Calculated properties

With GGA-PBEsol, we obtain for BaCaTi2O6 (space group P4/mmm) (+1.5% biaxial strain in the (001) plane) a lattice constant a of 3.977 Å, a lattice constant c of 7.748 Å, a density of 5.003 g/cm³, a mean distance to the nearest neighbour of 2.110 Å, a shortest distance from Ba to its first shell of neighbours of 2.812 Å and a longest distance from Ba to its first shell of neighbours of 2.852 Å.

With GW (G0W0 from PBE), we obtain for ordered In0.25Ga0.75N (space group P3m1) (-3% strain applied along the [0001] axis) a calculated band gap of 1.75 eV. When In0.25Ga0.75N (alloy, P63mc) is measured, the band gap is 2.55 eV (film, 105 nm, 295 K, optical transmission).

Calculations on NiCoFeMn (space group P3m1) with MACE-MPA-0 (machine-learned potential) yield a lowest optical phonon at the zone centre (negative if imaginary) of 88.05 cm⁻¹.

With GGA-PBE, we obtain for ordered Ge0.125Si0.875 (space group P-43m) (-2% strain applied along the [111] axis) an energy relative to the unstrained cell of 4.566 meV/atom and a uniaxial stress, positive in tension of -3.479 GPa.